Simulation summary

(11-20) ordered In<sub>0.5</sub>Al<sub>0.5</sub>N surface in R3m, 8.3 Å film by PBEsol+D3 (remark: doubtful: it includes the strain energy of another functional's geometry) -> surface energy 1.83 J/m²
NbMoN<sub>2</sub> in P-6m2 by DFT-PBEsol -> density of states within about 0.2 eV of the Fermi level 0.439 states/eV per atom, mean Fermi velocity 4.028 10⁵ m/s
InGaS<sub>3</sub> in Cm, cadmium dopant on an indium site (6-fold site), 25% Cd by RPBE -> calculated widest gap near the Fermi level 0.333 eV, calculated gap between filled and empty levels 0.333 eV [experimental value: undoped InGaS3 (P61): band gap 2.73 eV (imaging spectroscopic ellipsometry)]
ZnWO<sub>4</sub> in C2/c, 2D sheet, 2 layers by optB86b-vdW -> ionization potential 7.78 eV
normal spinel Mg<sub>2</sub>SnO<sub>4</sub> in Fd-3m by DFT-PBE -> volume 11.9 Å³ per atom
TaSiC2 in P3m1, neutral Ta interstitial, 36-atom cell by DFT-PBE -> density of states within about 0.4 eV of the Fermi level 0.333 states/eV per atom
ordered W<sub>0.5</sub>Mo<sub>0.5</sub>Te<sub>2</sub> in Pmma by DFT (LDA) (remark: doubtful) -> mean electron mass 0.43 electron masses
VSi<sub>2</sub>, thin film exposing the (0001) face, about 8 Å thick, with Ta for the outermost V by DFT-PBEsol -> density of states within about 0.2 eV of the Fermi level 0.704 states/eV per atom
Na<sub>2</sub>Au in I4/mcm, cadmium dopant on a sodium site, 1 in 16 by MACE-MPA-0 (machine-learned potential) -> substitution energy 0.05 eV
ordered MoSe<sub>1.5</sub>Te<sub>0.5</sub> in P3m1, neutral molybdenum on the selenium site (site 1 of 3), 24-atom cell, from the pure elements by rev-vdW-DF2 -> defect formation energy 4.91 eV
(110) V<sub>2</sub>MnFe surface in P4/mmm, 4.0 Å film by DFT-r2SCAN (remark: doubtful) -> surface energy 3.29 J/m²
Mg<sub>2</sub>Zn<sub>5</sub>O<sub>7</sub> in R3m, neutral vacant zinc site (site 3 of 5), 42-atom cell by DFT-PBE -> mean outward shift of the defect site's first shell of neighbours 0.238 Å, largest shift of a host atom 0.256 Å
CSi<sub>3</sub> in P3m1, neutral vacant carbon site (site 2 of 2), under -0.5% of biaxial strain in the (0001) plane, 32-atom cell, Si-rich by MACE-MPA-0 (machine-learned potential) (remark: doubtful: a label or description may not fit the structure that was computed) -> defect formation energy 0.62 eV
AlGaO3 in Pm by DFT-PBEsol -> highest zone-centre vibration of the computed cell 845.4 cm⁻¹, energy of mixing from Al2O3 and Ga2O3 in the R3m structure 8.416 meV/atom
In<sub>4</sub>NP<sub>2</sub>As in R3m by PET-OMat-S+D3(BJ) (machine-learned potential) -> bulk modulus 67 GPa
La5YO9 in R3, N substituting for O (site 2 of 5), 1 in 18 by DFT-PBEsol -> net spin moment of the cell 1 μB, largest spin moment on one atom 0.552 μB